Computed values

Ca4B2O6BrCl [P3m1] was studied in DFT-PBEsol, where its static dielectric constant equals 15.0.

Within GFN1-xTB (tight binding), 1T-niobium diselenide (uniaxial strain ε = +0.75% along [1-100]) is found to have a volume of 17.3 Å³ per atom. Experimentally, unstrained NbSe2 (P-6m2) has a volume of 21.56 Å³/atom (diffraction).

Within DFT (r2SCAN), ZnAg2Au [P4/mmm] is found to have a volume of 16.5 Å³ per atom.

SnMnF6 [Fm-3m] was studied in PET-OMat-S (machine-learned potential) (remark: not the ground state), where its shear modulus (Hill average) equals 27.56 GPa, its Young's modulus (Hill average) equals 72.88 GPa, its elastic constant C11 equals 160.1 GPa, its elastic constant C12 equals 22.42 GPa, its elastic constant C44 equals 13.29 GPa and its Poisson's ratio (Hill average) equals 0.322.

Pb3GeSe4 [R-3m] was studied in LC-ωPBE, where its calculated band gap equals 4.87 eV.

Hf2GeN4 [I-42d] (uniaxial strain ε = -1.2% along [001]) was studied in r2SCAN+D3(BJ)-ATM+SOC, where its volume equals 12.6 Å³ per atom.

Within r2SCAN-L, TlZnAsSe [R3m] is found to have a volume of 27.3 Å³ per atom.

Within PET-OMat-S+D3(BJ) (machine-learned potential), Sc2S3 (scandium sesquisulfide) [C2/c] is found to have a volume of 20.4 Å³ per atom.

Within DFT (r2SCAN), monoclinic aluminium niobate (under biaxial strain of -1% in the (001) plane) is found to have a volume of 11.6 Å³ per atom.

Within PET-MAD-S 1.6 (machine-learned potential), WHfK2O6 [Fm-3m] (remark: without LO-TO splitting) is found to have a highest zone-center phonon of 874 cm⁻¹.

SnCuLa3Se7 [P63] (under biaxial strain of +2.4% in the (0001) plane) was studied in r2SCAN+D3(BJ)-ATM, where its mean electronic relative permittivity equals 7.889 and its long-wavelength refractive index (mean over directions) equals 2.809.

Within DFT (r2SCAN), ZnMg2O3 [I4/mmm] is found to have a mean lattice thermal conductivity at 300 K of 20.86 W/(m K), a lattice thermal conductivity across the c axis at 300 K of 23.82 W/(m K) and a mean lattice thermal conductivity at 300 K with a single isotope of each element of 21.56 W/(m K).

Within DFT (LDA), TiSSe [Pmn21] is found to have a density of states within about 0.4 eV of the Fermi level of 0.322 states/eV per atom.

Au3Si [Cmmm] was studied in DFT-PBEsol, where its density of states within about 0.2 eV of the Fermi level equals 0.430 states/eV per atom, its mean Fermi velocity equals 7.359 10⁵ m/s, its Drude plasma energy (mean over directions) equals 6.993 eV and its resistivity times mean free path, ρλ (mean over directions) equals 8.931 10⁻¹⁶ Ω m².

IrNbTaTi [F-43m] (under biaxial strain of -0.5% in the (001) plane) was studied in MS1, where its density of states within about 0.2 eV of the Fermi level equals 0.741 states/eV per atom, its mean Fermi velocity equals 3.714 10⁵ m/s, its energy relative to the unstrained cell equals 1.058 meV/atom and its mean in-plane stress, positive in tension equals -1.904 GPa.

Within optPBE-vdW, Al5InSb6 [C222] is found to have a calculated smallest direct gap of 0.848 eV.